Computed values

According to PBE+D3(BJ), a sheet of MoSTe has a calculated bandgap energy of 1.17 eV.

At the r²SCAN level, the ruthenium zinc tin germanide Ru₄Zn₂SnGe in P4/mmm (3/3 superlattice) shows a calculated bandgap energy of 0.00 eV.

According to r²SCAN, In₂Al₂P₂BiSb in Pm (3/3 superlattice) has a calculated bandgap energy of 0.00 eV.

At the LDA level, CuAgGa2O4 in P3m1 (1 + 1 superlattice) shows a calculated bandgap energy of 0.00 eV.

At the B3PW91 level, zinc-blende gallium monophosphide in F4̄3m shows a calculated bandgap energy of 2.70 eV. In the lab, it shows a band gap of 2.26 eV (approximate).

At the r²SCAN level, niobium monoarsenide in I4₁md shows a calculated bandgap energy of 0.00 eV. Experimentally, NbAs (I41md) has a band gap of 0 eV (metallic, no gap).

According to HSE06@PBE, Mo₄S₄Se₃Te in Pm has a calculated bandgap energy of 1.09 eV.

At the GW (G₀W₀@LDA) level, B2 caesium bromide shows a calculated bandgap energy of 6.70 eV. Experimentally, it has a band gap of 7.3 eV.

According to LDA, an ultrathin sheet of indium gallium sulfide InGaS₂ (bilayer, parallel stacking, S over Ga) has a calculated bandgap energy of 1.22 eV.

According to HSE06, an ultrathin sheet of molybdenum(IV) telluride (bilayer, parallel stacking, Te over Te) has a calculated bandgap energy of 1.55 eV.

According to LDA, HfZrV2Re2 in Imm2 (1 + 1 superlattice) has a calculated bandgap energy of 0.00 eV.

According to GW (G₀W₀@PBEsol), WMoSe₂S₂ in P3m1 (2/2 superlattice) has a calculated bandgap energy of 1.08 eV. In the lab, WMoSe2S2 (alloy, P63/mmc) shows an optical gap of 1.74 eV (nanostructure, UV-Vis absorbance).

At the PBEsol level, NaLiSb₂Se₄ in Pmm2 (1/1 superlattice) (remark: doubtful: the gap is so narrow that the bands may be crossed or inverted) shows a calculated bandgap energy of 0.12 eV.

According to HSE06@PBE, AgTaO3 in R-3c has a calculated bandgap energy of 3.75 eV.

At the SCAN level, AlGaB₂P₄ in P3m1 (2/2 superlattice) shows a calculated bandgap energy of 0.51 eV.

At the r²SCAN level, the Cu-Sn compound Cu₃Sn in P6₃/mmc shows a calculated bandgap energy of 0.00 eV. Experimentally, Cu3Sn (phase not stated) has a band gap of 0 eV (a metal, no gap).

According to LDA+SOC, an ultrathin sheet of ZrSeTe (two monolayers stacked with a 180° twist, selenium above tellurium) has a calculated bandgap energy of 0.00 eV.

According to HSE06+D3(BJ), an ultrathin sheet of stannic sulfide (bilayer, parallel stacking, S over S) has a calculated bandgap energy of 2.34 eV.

According to r²SCAN, Co2PdPtNi2 in P3m1 (1 + 1 superlattice) has a calculated bandgap energy of 0.00 eV.

At the HSE06@PBE level, the cadmium magnesium zinc telluride Cd₂MgZnTe₄ in P222₁ (2/2 superlattice) shows a calculated bandgap energy of 2.01 eV.

According to HSE06, an ultrathin sheet of WSTe (two monolayers stacked with a 180° twist, sulfur above tellurium) has a calculated bandgap energy of 0.55 eV.

According to PBE, Hf₂SiGeO₈ in Cmmm (2/2 superlattice) has a calculated bandgap energy of 1.47 eV.

At the HSE06@PBE level, Li₆O₂BrCl in P4/mmm (2/2 superlattice) shows a calculated bandgap energy of 6.17 eV.

At the HSEsol level, Pt₄S₃Se₄Te in P3m1 shows a calculated bandgap energy of 0.00 eV.